TiNbSi4 (#22); HSE12s; calculated band gap 0.00 eV
SnGe5 (#44), +3% biaxial strain in the (010) plane; DFT-r2SCAN (remark: without LO-TO splitting); highest zone-center phonon frequency 269 cm⁻¹
TaNbMo2P4 (#25); DFT (LDA); formation energy -0.91 eV per atom
δ-WN (P-6m2), -1% biaxial strain in the (10-10) plane; DFT-r2SCAN; lowest optical phonon at the zone centre (negative if imaginary) 479.0 cm⁻¹
Sr2GaSi3 (#25); rev-vdW-DF2 (remark: doubtful: it includes the strain energy of another functional's geometry); formation energy -0.43 eV per atom
Sr2CN2F2 (#164); DFT (LDA) (remark: doubtful: it includes the strain energy of another functional's geometry); formation energy -2.38 eV per atom
ScBiO3 (#9), -1.5% biaxial strain in the (100) plane; DFT-PBEsol; volume 13.2 Å³ per atom [expt.: unstrained ScBiO3 (C2): volume = 13.73 Å³/atom (diffraction)]
CsCl2 (#139), -1.5% uniaxial strain along [100], other dimensions held; DFT-PBEsol; energy relative to the unstrained cell 0.475 meV/atom; uniaxial stress, positive in tension -0.273 GPa
Cu2AuAsSe4 (#121); rev-vdW-DF2 (remark: doubtful: it includes the strain energy of another functional's geometry); energy of mixing from Cu3AsSe4 and Au3AsSe4 in the I-42m structure -0.573 meV/atom
BaSn2 (#62); vdW-DF3-opt2 (remark: doubtful: it includes the strain energy of another functional's geometry); formation energy -0.62 eV per atom
K2VMnF6 (#225); DFT-PBEsol; formation energy -2.54 eV per atom
SrI2 (R-3m); evGW0@r2SCAN; calculated band gap 5.98 eV
Bi2OS2 (P4/nmm), +4.5% shear strain between [001] and [100]; rVV10; energy relative to the unstrained cell 1.910 meV/atom; shear stress 0.599 GPa
NaAuBaTeSe (#3), -1.6% uniaxial strain along [010]; DFT-PBEsol (remark: without LO-TO splitting); highest zone-center phonon frequency 226 cm⁻¹
Sn3TeSe5 (#156); BEEF-vdW; density of states within about 0.2 eV of the Fermi level 0.175 states/eV per atom
ZnCd2C3N6 (#12), at 16 GPa; DFT-r2SCAN; volume 10.6 Å³ per atom
Ba3RhO6 (#12); optPBE-vdW (remark: not the ground state); net magnetic moment 0.30 μB per atom
Ni2AgSb (Fm-3m), on the lattice of Ni2CuSb; BEEF-vdW; lowest optical phonon at the zone centre (negative if imaginary) 172.4 cm⁻¹
Sc2PN (#123), at 1.5 GPa; DFT-r2SCAN (remark: without LO-TO splitting); highest zone-center phonon frequency 454 cm⁻¹
Mg2Zn3Se3Te2 (#8); MACE-MPA-0+D3(BJ) (machine-learned potential); formation energy -0.75 eV per atom
zinc-blende aluminum nitride, +2.4% shear strain between [001] and [110]; DFT-PBEsol (remark: without LO-TO splitting); highest zone-center phonon frequency 656 cm⁻¹ [expt.: AlN (F-43m): highest zone-centre phonon = 646 cm⁻¹ (film, infrared spectroscopic ellipsometry)]
CaAg5 (#191); DFT-PBEsol; resistivity at 300 K 6.0 μΩ cm
CaIn2TiO6 (#146), at 9 GPa; HSE06+BSE (remark: doubtful: the reference from which the result counts may be unsound); binding energy of the lowest direct exciton 0.558 eV
V3Nb3Pt2 (Pmm2); PBEsol+DMFT; largest lasting moment of a d shell in the paramagnet 0.607 μB; largest instantaneous moment of a d shell 2.004 μB; mass enhancement of the quasiparticles 1.393
ZnIn4P4Se (#160); PET-OMat-S (machine-learned potential); elastic constant C44 25.26 GPa; Poisson's ratio (Hill average) 0.281; longitudinal speed of sound in a polycrystal 4.527 km/s; transverse speed of sound in a polycrystal 2.498 km/s; elastic Debye temperature 279.8 K
SOBr2 (P21/m); HSE06+D3(BJ); bulk modulus 8 GPa
In4N2S2Se (#12); DFT-HSE06; calculated smallest direct gap 1.089 eV
HfIrAgSn (I-4m2); PET-OMAD-S (machine-learned potential) (remark: doubtful: it relaxed to a cell whose proportions differ from the given one's by over 8%); volume 17.6 Å³ per atom
BaBiAs (P21/m); DFT-PBEsol (remark: doubtful); density of states within about 0.2 eV of the Fermi level 0.363 states/eV per atom
W2SO5 (#99); PET-MAD-S 1.6 (machine-learned potential); volume 18.1 Å³ per atom
RbCdAsBr3Cl3 (#1), on the lattice of RbCdSbBr3Cl3; DFT-PBEsol; mean distance to the nearest neighbour 2.671 Å; mean distance from the As site to its 6 nearest neighbours 2.594 Å
CaAuF5 (#2), +1% biaxial strain in the (001) plane; DFT-r2SCAN; energy relative to the unstrained cell 0.619 meV/atom; mean in-plane stress, positive in tension 0.578 GPa